orthorhombic platinum silicide(001) surface, 14.8 Å slab
functional: LDA
electronic DOS in a window of about ±0.2 eV centered on the Fermi energy: 0.358 states/eV per atom

Ga2BAsSb2 (Imm2), (100) surface, 4.0 Å film
functional: PBE+D3(BJ)
IP: 4.76 eV

HfZr2SnS8 (Cm, No. 8)
functional: PBE+D3(BJ)
heat of formation: -1.36 eV atom⁻¹

hexagonal tungsten disilicide(0001) surface (P6422, No. 181), 4.4 Å slab
functional: PBE
calculated band-gap energy: 0.00 eV
experiment: WSi2 (hexagonal, P6222): band gap 0.4 eV (film, resistivity vs temperature)

erbium orthovanadate (I41/amd, No. 141)
functional: r2SCAN
total magnetic moment per atom: 0.50 μB/atom

Zn2SSe (P3m1, No. 156)
functional: PBE
cell length a: 3.946 Å
c: 19.38 Å

B2 AgSc (Pm-3m)
functional: PET-MAD-S 1.6 (machine-learned potential)
V/N: 20.0 Å³/atom
experiment: volume 19.86 Å³/atom (diffraction)

zinc germanium nitride(11-20) surface (R3m, No. 160), 6.4 Å slab
functional: PBEsol
calculated band-gap energy: 0.78 eV
experiment: bulk ZnGeN2 (Pna21): band gap 3.4 eV (photoluminescence)

ZnSiSb2 (R3m), (11-20) surface, 10.7 Å film
functional: PBE
E_surf: 0.40 J m⁻²

Na3AuS2 (R-3c, No. 167), Mn substitutional on Au, substituted fraction x = 1/4
functional: PBEsol
calculated largest energy gap near the Fermi level: 0.794 eV
calculated E_LUMO − E_HOMO: 0.794 eV

WMoTe4 (P-6m2), Sc substituting for Mo, 1 in 4
functional: r2SCAN+rVV10
cell length a: 3.597 Å
c: 14.16 Å
average distance from the impurity site to the 6 nearest atoms: 2.840 Å
lattice volume change on a per-atom basis: 2.482 %

VCo2Sn (Fm-3m)
functional: PBEsol
V/N: 13.1 Å³/atom
experiment: volume 13.46 Å³/atom (diffraction)

LaCo2Ge(11-20) surface (R-3m, No. 166), 6.1 Å slab
functional: vdW-DF
work function: 3.12 eV

Zn7S2Se2Te3 (P1, No. 1), neutral vacant Se site (site 2 of 2), supercell of 28 atoms
functional: PBEsol
mean outward displacement of first-shell atoms from the defect site: -0.081 Å
maximum host-atom displacement: 0.822 Å

epsilon-Cu3Sn(100) surface (Pmmn, No. 59), 6.4 Å slab
functional: r2SCAN
E_surf: 1.01 J m⁻²

WIr3O8 (Immm, No. 71), Bi substitutional on Ir (site 1 of 2), substituted fraction x = 1/6
functional: LDA
electronic DOS in a window of about ±0.4 eV centered on the Fermi energy: 0.425 states/eV per atom

Sb2SeTe2 (R3m, No. 160), free-standing 2D crystal, thickness of 3 layers
functional: PBE+D3(BJ)
cleavage energy: 0.52 J m⁻²

Ga2Al5As5Sb2 (Cm, No. 8), Be substitutional on Al (site 1 of 5), substituted fraction x = 1/15
functional: PET-OMat-S (machine-learned potential)
ΔE_sub: 0.70 eV

SiMoN2H4 (Amm2, No. 38), free-standing 2D crystal, thickness of 2 layers
functional: HSE06@PBE
IP: 6.93 eV

Al3GaC2O2 (Pm, No. 6)
functional: revPBE+D3
remark: doubtful: it includes the strain energy of another functional's geometry
heat of formation: -0.89 eV atom⁻¹

Mn2SbPSe6 (R3, No. 146), free-standing 2D crystal, 1 monolayer
functional: LDA
total magnetic moment per atom: 0.80 μB/atom

Ga5AlAs6 (P3m1), Hg substituting for Ga (site 5 of 5), 1 in 15
functional: PBE
calculated E_LUMO − E_HOMO: 0.000 eV

InAlGaAs3(110) surface (C2221, No. 20), 11.0 Å slab
functional: PBEsol
average nearest-neighbor distance: 2.532 Å
film thickness (nucleus to nucleus): 9.938 Å
shortest interatomic contact: 2.447 Å

alpha-cristobalite-like carbon dioxide(100) surface, 4.1 Å slab
functional: LDA
remark: doubtful: it includes the strain energy of another functional's geometry
E_surf: 0.31 J m⁻²

Pt3Ge (C2/m), (010) surface, 11.7 Å film
functional: PBE
remark: doubtful: it includes the strain energy of another functional's geometry
E_surf: 1.61 J m⁻²

AuIn2Sn2 (Fmm2, No. 42)
functional: PBEsol
calculated band-gap energy: 0.00 eV

Cu3Al5 (Pm, No. 6), Ag substitutional on Cu (next to 9 Al and 3 Cu), 16.7% Ag-doped
functional: PBE
cell length a: 4.631 Å
lattice constant b: 2.816 Å
c: 9.270 Å
average distance from the impurity site to the 12 nearest atoms: 2.782 Å
lattice volume change on a per-atom basis: 3.005 %

PtTe (R-3m)
functional: PW91
electronic DOS in a window of about ±0.2 eV centered on the Fermi energy: 0.469 states/eV per atom
⟨vF⟩: 8.029 10⁵ m/s

aluminum tantalate (I41md, No. 109)
functional: rSCAN
remark: doubtful: it includes the strain energy of another functional's geometry
heat of formation: -3.22 eV atom⁻¹

HfZr4O10 (I4/m)
functional: PBE0
calculated largest energy gap near the Fermi level: 5.735 eV
calculated E_LUMO − E_HOMO: 5.735 eV

HfPtSi2(010) surface (Pmn21, No. 31), 22.8 Å slab
functional: PET-OMat-S (machine-learned potential)
E_surf: 1.61 J m⁻²

TiTaAl4 (Amm2), (010) surface, 5.8 Å film
functional: r2SCAN
work function: 4.34 eV